Calculated properties

GaP / DFT (PBEsol) / average volume per atom: 20.1 Å^3/atom [measured: volume 20.24 Å³/atom (diffraction)]
trigonal Se [P3221], at 4 GPa / PBE+D3 / average volume per atom: 22.4 Å^3/atom [measured: Se (P3121) at ambient pressure: volume 26.10 Å³/atom (diffraction)]
orthorhombic ordered PbS₀.₂₅Se₀.₂₅Te₀.₅ [Fmmm] / GFN1-xTB (tight binding) / average volume per atom: 27.2 Å^3/atom
cubic ReO3 [Pm-3m] / DFT (PBEsol) / average volume per atom: 13.4 Å^3/atom [measured: volume 13.02 Å³/atom (diffraction)]
B2 RhAl, under an applied pressure of 6 GPa / DFT (PBE) / average volume per atom: 13.2 Å^3/atom
SiSn [P3m1], +3% biaxial strain in the (0001) plane / DFT (PBE) / average volume per atom: 29.1 Å^3/atom
trigonal FeCoNi [P3m1] / EAM (force field) / average volume per atom: 11.2 Å^3/atom
Mg2CdZnO4 [P3m1], +1.2% biaxial strain in the (11-20) plane / DFT (PBE) / average volume per atom: 13.5 Å^3/atom
trigonal CdZn₂O₃ [P3m1] / DFT (PBE) / average volume per atom: 13.7 Å^3/atom
cubic PbTi₃O₄H₆ [Fm-3m], under an applied pressure of 12 GPa / DFT (LDA) / average volume per atom: 8.3 Å^3/atom
tetragonal WSO₆ [P4mm] / revTPSS / average volume per atom: 12.4 Å^3/atom
BiSbN2Cl2 [Cmmm], at 1.5 GPa / PET-OMat-S (machine-learned potential) / average volume per atom: 19.9 Å^3/atom
orthorhombic ordered Ta₀.₅Nb₀.₅Bi [Imm2] / PW91 / average volume per atom: 23.7 Å^3/atom
TaTi3Se8 [P-3m1], +1.2% biaxial strain in the (0001) plane / GFN1-xTB (tight binding) (remark: doubtful: it relaxed to a cell whose proportions differ from the given one's by over 8%) / average volume per atom: 19.4 Å^3/atom
hexagonal Ti₄ZnSnC₂ [P-6m2] / vdW-DF2 / average volume per atom: 15.5 Å^3/atom
cubic RuO₄ / r²SCAN+D3(BJ) / average volume per atom: 14.5 Å^3/atom
CrB-type CaSi [Cmcm], uniaxial [010] strain of -1% / DFT (PBEsol) / average volume per atom: 22.9 Å^3/atom [measured: unstrained CaSi (Cmcm): volume 24.22 Å³/atom (diffraction)]
trigonal SnSi₅C₆ [P3m1], under an applied pressure of 3 GPa / DFT (r2SCAN) / average volume per atom: 11.1 Å^3/atom
MoAl [Cmmm], +3% uniaxial strain along [100] / DFT (r2SCAN) / average volume per atom: 15.3 Å^3/atom
rhombohedral ordered GaSe₀.₅S₀.₅ [R3m] / PET-OMAD-S+D3(BJ) (machine-learned potential) / average volume per atom: 21.4 Å^3/atom
monoclinic ordered InTe₀.₃₇₅Se₀.₃₇₅S₀.₂₅ [Pm] / PET-MAD-S 1.6+D3(BJ) (machine-learned potential) / average volume per atom: 30.8 Å^3/atom
BaTaO3 [P63/mmc] / DFT (PBEsol) / average volume per atom: 14.4 Å^3/atom
CoNi5Al6 [P2/m], -2.4% biaxial strain in the (001) plane / DFT (PBE) / average volume per atom: 11.8 Å^3/atom
hexagonal In₇Bi [P-6m2] / PET-MAD-S 1.6 (machine-learned potential) / average volume per atom: 27.1 Å^3/atom